Computed values

spinel CdCr2Se4 (Fd-3m) (structure relaxed with r2SCAN+D4) was studied in HSE06 (remark: on the structure from r²SCAN+D4, of the electrons alone, at long wavelengths), where its refractive index equals 2.96 and its birefringence equals 0.000. Measurements on it find a refractive index of 3.02 (spinel, 298 K). Within HSE06, orthorhombic CoNb2O6 (Pbcn) (structure relaxed with r2SCAN+D4) (remark: on the structure from r²SCAN+D4, of the electrons alone, at long wavelengths) is found to have a refractive index of 2.24 and a birefringence of 0.120. Within LDA, Sr(N3)2 (Fddd) (remark: of the electrons alone, at long wavelengths) is found to have a refractive index of 1.78 and a birefringence of 0.410. ClK was studied in r2SCAN+D3 (remark: of the electrons alone, at long wavelengths), where its refractive index equals 1.51 and its birefringence equals 0.000. Experiment gives it a refractive index of 1.4903 (face-centered cubic). AlSb was studied in revPBE (remark: of the electrons alone, at long wavelengths), where its refractive index equals 3.45 and its birefringence equals 0.000. Experimentally, it has a refractive index of 3.4 (zincblende, 300 K). monoclinic Al2Mo3O12 was studied in LDA (remark: of the electrons alone, at long wavelengths), where its refractive index equals 1.82 and its birefringence equals 0.0236. FLi was studied in BLYP (remark: of the electrons alone, at long wavelengths), where its refractive index equals 1.42 and its birefringence equals 0.000. Measurements on FLi (Fm-3m) find a refractive index of 1.3921 (at 587.56 nm, 293 K). Within revPBE+D3, NiTa2O6 (P42/mnm) (remark: D3 may have made this false; of the electrons alone, at long wavelengths) is found to have a refractive index of 2.55 and a birefringence of 0.0674. orthorhombic CaO6Ta2 (Pnma) (based on the r2SCAN crystal structure) was studied in r2SCAN with spin-orbit coupling, by independent particles and with the shift to HSE06's gap, at 589 nm, where its refractive index equals 2.12 and its birefringence equals 0.0937. Within r2SCAN with independent particles and HSE06's gap, antifluorite Mg2Sn (based on the r2SCAN crystal structure) (remark: at long wavelengths) is found to have a refractive index of 3.93 and a birefringence of 0.000. When it is measured, the refractive index is 4.2 (at 550 nm, approximate value). rock salt BrRb (Fm-3m) was studied in r2SCAN0 (remark: of the electrons alone, at long wavelengths), where its refractive index equals 1.53 and its birefringence equals 0.000. Experiment gives BrRb (Fm-3m) a refractive index of 1.53 (wavelength 1-8 um). orthorhombic SeSn (Pnma) was studied in LDA (remark: of the electrons alone, at long wavelengths), where its refractive index equals 5.10 and its birefringence equals 0.772. In experiments on it, the refractive index is 3.8 (at 589 nm). Within r2SCAN0, monoclinic Ba2O7Si2Zn (C2/c) (remark: of the electrons alone, at long wavelengths) is found to have a refractive index of 1.67 and a birefringence of 0.0208. Within r2SCAN+U with independent particles and r2SCAN+U's gap, at long wavelengths, cubic perovskite F3MnRb (based on the r²SCAN + U crystal structure) is found to have a refractive index of 1.54 and a birefringence of 0.000. In experiments on it, the refractive index is 1.483. B1 OSr (structure relaxed with r2SCAN+D4) was studied in r2SCAN (remark: of the electrons alone, at long wavelengths), where its refractive index equals 1.88 and its birefringence equals 0.000. Experimentally, it has a refractive index of 1.87 (at 589.3 nm, 293 K). Within PBEsol, cubic N2O6Sr (Pa-3) (based on the r2SCAN crystal structure) (remark: on the structure from r²SCAN, of the electrons alone, at long wavelengths) is found to have a refractive index of 1.61 and a birefringence of 0.000. In experiments on it, the refractive index is 1.5878 (cubic, at 589 nm). pyrite FeS2 (Pa-3) was studied in PBE (remark: of the electrons alone, at long wavelengths), where its refractive index equals 4.52 and its birefringence equals 0.000. When FeS2 (Pa-3) is measured, the refractive index is 2.5 (pyrite type, at 496 nm). Within r2SCAN, Ga2O4Zn spinel (remark: of the electrons alone, at long wavelengths) is found to have a refractive index of 1.95. Experimentally, it has a refractive index of 1.948 (spinel, single crystal, at 600 nm, ellipsometry). orthorhombic BaGd2O5Zn (Pnma) was studied in revPBE+D3 (remark: of the electrons alone, at long wavelengths), where its refractive index equals 2.19 and its birefringence equals 0.0341. Within PBE0, cubic Ba4NaO12Sb3 (Im-3m) (remark: of the electrons alone, at long wavelengths) is found to have a refractive index of 1.94 and a birefringence of 0.000. Within r2SCAN+rVV10 with independent particles and r2SCAN+rVV10's gap, chalcopyrite AgInTe2 (r2SCAN+rVV10 optimized structure) (remark: at long wavelengths) is found to have a refractive index of 3.19 and a birefringence of 0.00114. When it is measured, the refractive index is 3.4 (chalcopyrite). Within LDA, Y3Ga5O12 (Ia-3d) (remark: of the electrons alone, at long wavelengths) is found to have a refractive index of 2.04 and a birefringence of 0.000. In experiments on it, the refractive index is 1.919 (at 589 nm). scheelite-type BaMoO4 (I41/a) was studied in LDA (remark: of the electrons alone, at long wavelengths), where its refractive index equals 1.95 and its birefringence equals 0.000815. tetragonal KN3 (I4/mcm) was studied in PBE+D3 (remark: of the electrons alone, at long wavelengths), where its refractive index equals 1.60 and its birefringence equals 0.233. Experiment gives it a size of the birefringence of 0.14 (at 589 nm, approximate value).